Computed values

Task: estimate the PBE result for the (110) surface of AgPS₃ in C2/m, No. 12 (22.6 Å thick film).
Answer: conduction band minimum below the vacuum level 4.28 eV

Task: estimate the MACE-MPA-0 (machine-learned potential) result for the (110) surface of Al₂AgCo in P4/mmm, No. 123 (8.2 Å thick film).
Answer: E_surf 1.30 J/m²

Task: estimate the PBEsol result for neutral Zr(Sn) in SnZrSe₄ in Imma, No. 74 (24 atoms per supercell).
Answer: DOS within ~0.4 eV of EF 0.270 states/eV per atom

Task: estimate the HSE06@PBE result for cesium metaarsenite in Pbcm, No. 57.
Answer: computed band gap 5.14 eV

Task: estimate the PBE result for SnGeO₄ in P4̄2₁m, No. 113.
Answer: volume per atom 11.1 Å^3/atom

Task: estimate the PBE result for the (100) surface of PbSiO4 in Pmn21 (7.5 Å film) (remark: doubtful: the gap is so narrow that the bands may be crossed or inverted).
Answer: computed lowest direct bandgap 0.056 eV

Q: What does r2SCAN give for Ba substituting for Sr in SrCd2As2 in P-3m1 (1 in 6)?
A: The unit cell dimension a is 4.494 Å, the length of lattice vector c is 7.506 Å, the average distance from the dopant site to its 6 nearest neighbors is 3.263 Å and the lattice volume change on a per-atom basis is 1.202 %.

Task: estimate the rev-vdW-DF2 result for NbWSe₃Te in P3m1, No. 156.
Answer: DOS within ~0.4 eV of EF 0.448 states/eV per atom

Task: estimate the PET-MAD-S 1.6 (machine-learned potential) result for AgGa₃Mg₈Li₄ in Pm3̄m, No. 221.
Answer: polycrystalline transverse sound velocity 3.263 km s⁻¹ and Debye temperature from elastic wave velocities 408.9 K

Q: What does r2SCAN give for the (010) surface of NbTaAsP in Imm2, No. 44 (5.1 Å thick film)?
A: The DOS within ~0.2 eV of EF is 0.836 states/eV per atom.

Task: estimate the r2SCAN result for Ga(Al) (next to 5 Al and 7 Cu) in Al₄Cu₃ in C2/m, No. 12 (1 out of 20) (remark: doubtful: it includes the strain energy of another functional's geometry).
Answer: substitution energy 0.23 eV

Task: estimate the PBE result for the (11-20) surface of GaInAsSb in R3m (4.4 Å film).
Answer: E_surf 0.26 J/m²

Task: estimate the PBE result for the (001) surface of cubic CsO₄Cl (16.2 Å thick film).
Answer: E_vac − E_VBM 7.01 eV

Task: estimate the PBE result for a (110)-oriented film of indium arsenide (about 9 Å thick, with antimony in place of the outermost arsenic).
Answer: E_vac − E_VBM 4.30 eV

Q: What does PBEsol give for the (112̄0) surface of AlGa₂As₃ in P3m1, No. 156 (4.0 Å thick film)?
A: The mean nearest-neighbour (NN) spacing is 2.407 Å, the film thickness t from the outermost nuclear positions is 2.525 Å and the shortest interatomic distance is 2.403 Å.

Q: What does vdW-DF-cx give for neutral V(Mo) (next to 6 S) in WMoS₃Se in P3m1, No. 156 (36-atom supercell, elemental reference states) (remark: doubtful: it includes the strain energy of another functional's geometry)?
A: The formation energy E_f is 6.86 eV.

As measured, MoS2 (R3m) has a volume of 17.73 Å³/atom (diffraction).
Task: estimate the LDA result for 3R-molybdenum disulphide.
Answer: volume per atom 16.8 Å^3/atom

Q: What does LDA give for BeGeAs2 in R3m?
A: The DOS within ~0.2 eV of EF is 0.046 states/eV per atom.

When the (111) surface of Ni (Fm-3m) is measured, the work function is 5.2 eV ((111) face).
Q: What does PBE give for the (111) surface of nickel (18.0 Å thick film)?
A: The workfunction is 5.09 eV.

Q: What does LAK give for the (100) surface of monoclinic AlGaO₃ (17.7 Å thick film)?
A: The conduction band minimum below the vacuum level is 3.40 eV.

Q: What does PBE give for Zn(Li) in NiLi₆Cl₈ in Fm3̄m, No. 225 (8.33% Zn-doped)?
A: The unit cell dimension a is 10.29 Å, the average distance from the dopant site to its 6 nearest neighbors is 2.486 Å and the lattice volume change on a per-atom basis is 0.377 %.

Measurements on FeCo (wairauite, Pm-3m) find a density of 8.23 g/cm³ (calculated from X-ray cell).
Q: What does PBE give for FeCo in Cmmm, No. 65?
A: The unit cell dimension a is 2.835 Å, the b-axis length is 4.053 Å, the length of lattice vector c is 4.012 Å, the mass density is 8.266 g/cm^3, the mean nearest-neighbour (NN) spacing is 2.457 Å and the shortest interatomic distance is 2.457 Å.

Task: estimate the PW91 result for neutral V(Cr) in rutile-type chromium dioxide (24 atoms per supercell).
Answer: DOS within ~0.4 eV of EF 0.333 states/eV per atom, spin polarization near the Fermi level 89.19 %, net μ_spin per cell 9.995 Bohr magnetons and maximum local spin moment 1.865 Bohr magnetons

Q: What does r2SCAN+rVV10 give for SnGe3S2Se2 in Pm?
A: The electron effective mass is 0.36 mₑ.

Task: estimate the PBE result for the (101̄0) surface of AlScN₂ in R3̄m, No. 166 (4.4 Å thick film).
Answer: E_vac − E_VBM 3.45 eV

Task: estimate the r2SCAN result for CoMnP in P6̄2m, No. 189.
Answer: computed band gap 0.00 eV

Task: estimate the LDA result for neutral V(Si) (site 5 of 9) in SnSi₉ in Cm, No. 8 (30 atoms per supercell) (remark: doubtful).
Answer: net μ_spin per cell 0.220 Bohr magnetons and maximum local spin moment 0.018 Bohr magnetons

Experimentally, Ag3PS4 (Pmn21) has a volume of 21.32 Å³/atom (diffraction).
Q: What does PET-OMAD-S+D3(BJ) (machine-learned potential) give for Ag3PS4 in Pmn21?
A: The volume per atom is 19.5 Å^3/atom.

Q: What does PBE give for VNbCN in P3m1?
A: The unit cell dimension a is 2.912 Å, the length of lattice vector c is 5.518 Å, the mass density is 6.961 g/cm^3, the mean nearest-neighbour (NN) spacing is 2.145 Å and the shortest interatomic distance is 2.110 Å.

Q: What does PBE give for the (110) surface of MnCo2Pd in P4mm (7.8 Å film)?
A: The net magnetic moment μ is 1.95 μB per atom.

Task: estimate the PBE result for the (010) surface of beta-NaFeO2-type magnesium silicon nitride (16.2 Å thick film).
Answer: conduction band minimum below the vacuum level 2.48 eV

Q: What does PBE+D3(BJ) give for a nanosheet of γ-zinc chloride (5 ML)?
A: The conduction band minimum below the vacuum level is 3.77 eV.